Simulation summary

| Compound | Symmetry | System | Theory | Remark | Result | experiment |
|---|---|---|---|---|---|---|
| YScInN3 | P3m1 | neutral Y vacancy defect (VY), supercell of 24 atoms | PBE | doubtful | total spin magnetic moment of the cell 0.204 μ_B; largest on-site spin moment 0.054 μ_B | - |
| fluorite-type cobalt disilicide (111) | - | thickness t = 18.4 Å | WC | doubtful: it includes the strain energy of another functional's geometry | surface energy σ 1.70 J m-2 | - |
| NbMo3Se8 | Pmm2 | neutral Mo vacancy (site 3 of 3), 24-atom cell, from the pure elements | PET-OMat-S (machine-learned potential) | doubtful: it includes the strain energy of another functional's geometry | formation enthalpy 4.89 eV | - |
| Pt2B | P63/mmc | Ir on the Pt site (IrPt), 6.25% Ir-doped | PBE | - | lattice parameter a 2.921 angstrom; lattice constant c 10.49 angstrom; average distance from the dopant site to its 3 nearest neighbors 2.156 angstrom; volume change per atom -0.583 % | - |
| PbMg2I3Br3 | Pm | - | PET-OMat-S+D3(BJ) (machine-learned potential) | - | mean atomic volume 32.6 Å3/atom | - |
| KO3Br | - | (11-20) slab, approximately 12 Å thick | PBE0@PBE | - | conduction band minimum below the vacuum level 1.64 eV | - |
| Na3BiO4 | P2/c | - | MACE-MPA-0 (machine-learned potential) | - | mean atomic volume 13.7 Å3/atom | volume = 13.08 Å³/atom (diffraction) |
| ordered Si0.5Ge0.5 (100) | Imm2 | H-capped slab of thickness 3.9 Å | HSE06@PBE | - | conduction band minimum below the vacuum level 2.55 eV | - |